formula & space group & case & theory & work function [eV] & experiment \\
\hline
(100) Ba2O9Ru3 surface & I23 & - & DFT-r2SCAN & 3.02 & - \\
(001) C2Hf3Pt surface & Cmcm & - & DFT-r2SCAN & 3.87 & - \\
(017) B4MnTa2 surface & Immm & - & DFT-r2SCAN & 4.47 & - \\
(001) PrZn3 surface & Pnma & - & DFT-r2SCAN & 2.99 & - \\
(100) iridium monosilicide surface & P213 & - & DFT-r2SCAN & 4.68 & IrSi (Pnma): work function = 5.08 eV (photoemission in UHV) \\
(100) rutile-type ruthenium(IV) oxide surface & - & - & DFT-r2SCAN & 5.94 & RuO2 (tetragonal, P42/mnm): work function = 5.2 eV \\
(110) As4MoNb4 surface & I4/m & - & DFT-PBEsol & 3.91 & - \\
(100) PdSiV surface & Pnma & - & DFT-r2SCAN & 3.89 & - \\
(110) Be2PdSc surface & Fm-3m & - & DFT-r2SCAN & 3.23 & - \\
Co2AsP & P21/m & (011) surface & DFT-r2SCAN & 5.05 & - \\
(013) CoMn surface & Imma & - & DFT-r2SCAN & 4.08 & - \\
(001) FePd2Te2 surface & P21/m & - & DFT-r2SCAN & 4.65 & - \\
(110) FeZn surface & P4/mmm & - & DFT-r2SCAN & 4.37 & - \\
(30-31) manganese monogermanide surface & P6/mmm & - & DFT-r2SCAN & 4.52 & - \\
(210) CuHfPt surface & Pnma & - & DFT-r2SCAN & 4.45 & - \\
(110) Co2InZr2 surface & P4/mbm & - & DFT-r2SCAN & 4.03 & - \\